DFT results

ordered In0.5Al0.5P in No. 26 by rVV10 => theoretical direct band gap 1.413 eV [measured: In0.5Al0.5P (alloy, F-43m): smallest direct gap 2.61 eV (film, 6e+17 carriers per cm³, p-type cladding layer in laser structure, photoreflectance)]
(11-20) ordered ZnS0.75Te0.25 surface in No. 156, 5.9 Å film by PBEsol => theoretical direct band gap 2.204 eV
antimony telluride in No. 166, free-standing 2D crystal, 2 layers by LDA => theoretical direct band gap 0.393 eV
(0001) alpha-quartz silica surface in No. 154, 14.7 Å film by HSE06@PBE => theoretical direct band gap 5.556 eV [measured: bulk SiO2 (P42/mnm): optical gap 8.75 eV (single crystal, 290 K, optical absorption threshold)]
GeAsSe in No. 52, free-standing 2D crystal, 2 layers by PBE+D3(BJ) => theoretical direct band gap 1.727 eV
ZrOSe in No. 129 by HSE06@PBE => theoretical direct band gap 1.593 eV
MoWS2Se2 in No. 8, free-standing 2D crystal, 2 layers by HSE06@PBE => theoretical direct band gap 1.557 eV [measured: MoWS2Se2 (alloy, P63/mmc): optical gap 1.74 eV (nanostructure, UV-Vis absorbance)]
Si in C2/m, (001) surface, 4.7 Å film, hydrogen-capped by PBEsol => theoretical direct band gap 2.060 eV [measured: bulk Si (Fd-3m): smallest direct gap 3.4 eV (300 K)]
ordered GeS0.2Te0.8 in No. 8 by HSE06@PBE => theoretical direct band gap 0.672 eV
α-germanium selenide, free-standing 2D crystal, 2 layers by LDA => theoretical direct band gap 0.887 eV [measured: GeSe (Pnma): smallest direct gap 1.52 eV (nanostructure, 4 layers, diffuse reflectance)]
CdZn4S5 in R3m, (11-20) surface, 3.8 Å film by PBEsol => theoretical direct band gap 2.733 eV [measured: CdZn4S5 (alloy, F-43m): band gap 3.25 eV (film, 190 nm, optical absorption)]
(100) potassium tetrafluorogallate surface in No. 119, 11.2 Å film by HSE06 (remark: doubtful: the result may owe much to the strain of another method's geometry) => theoretical direct band gap 7.276 eV
(010) ordered Ge0.5Sn0.5O2 surface in No. 65, 6.6 Å film by PBE+D3(BJ) => theoretical direct band gap 1.323 eV
GaAuO3 in No. 9 by PBEsol => theoretical direct band gap 1.379 eV
(0001) corundum-type indium oxide surface in No. 167, 14.6 Å film by PBEsol+D3(BJ) => theoretical direct band gap 1.233 eV [measured: bulk In2O3 (cubic bixbyite, Ia-3): band gap 2.7 eV (single crystal, photoemission)]
(10-10) wurtzite cadmium sulfide surface, 10.9 Å film by PBE0@PBE => theoretical direct band gap 3.032 eV [measured: bulk CdS (P63mc): band gap 2.42 eV]
(001) B1 zinc oxide surface, 6.4 Å film by HSEsol => theoretical direct band gap 3.758 eV [measured: bulk ZnO (P63mc): band gap 3.4 eV]
1T-SnSSe, free-standing 2D crystal, 2 layers by HSE06@PBE => theoretical direct band gap 1.936 eV
MgZnO2 in Cm, (010) surface, 4.9 Å film by PBEsol => theoretical direct band gap 2.175 eV [measured: MgZnO2 (alloy, P63mc): band gap 4.5 eV (film)]
(100) digallium pentatelluride surface in No. 87, 7.9 Å film by r2SCAN+D3(BJ) => theoretical direct band gap 1.531 eV [measured: Ga2Te5 (I4/m): smallest direct gap 1.36 eV (film, optical absorption corrected for scattering)]
cadmium chloride in No. 166, free-standing 2D crystal, 3 layers by HSE06@PBE => theoretical direct band gap 4.938 eV [measured: bulk CdCl2 (R-3m): band gap 6.4 eV (single crystal, near-normal-incidence reflectance)]
hafnium oxide in No. 137 by PBE0@PBE => theoretical direct band gap 7.227 eV [measured: HfO2 (monoclinic, P21/c): smallest direct gap 5.61 eV (powder, 300 K, diffuse reflectance)]
GaIn4As2Sb3 in No. 8 by HSE06 => theoretical direct band gap 0.169 eV
(110) germanium dioxide surface in No. 20, 4.4 Å film by HSE06@PBE => theoretical direct band gap 5.459 eV [measured: bulk GeO2 (rutile, P42/mnm): band gap 4.68 eV (10 K, optical absorption)]
(100) PbCaB4C4 surface in No. 97, 10.8 Å film by HSE06@PBE => theoretical direct band gap 1.447 eV
GaInSSe in No. 160 by r2SCAN+rVV10 => theoretical direct band gap 0.918 eV
(11-20) ordered Ga0.5Al0.5N surface in No. 156, 7.9 Å film by PBE => theoretical direct band gap 2.038 eV
(110) cubic boron arsenide surface in No. 216, 20.4 Å film by HSE06@PBE => theoretical direct band gap 2.266 eV [measured: bulk BAs (F-43m): smallest direct gap 4.12 eV (298 K, ellipsometry)]
SiGeO4 in Cmmm, (100) surface, 9.2 Å film by PBE0@PBE => theoretical direct band gap 4.851 eV
(010) Si2P2S surface in No. 36, 6.3 Å film by PBE => theoretical direct band gap 0.874 eV
(100) ordered ZnS0.6Se0.4 surface in No. 5, 17.3 Å film by r2SCAN+D3(BJ) => theoretical direct band gap 1.810 eV
antimony selenide in No. 62, free-standing 2D crystal, 4 layers by r2SCAN+rVV10 => theoretical direct band gap 1.063 eV [measured: bulk Sb2Se3 (orthorhombic, Pnma): smallest direct gap 1.17 eV (298 K)]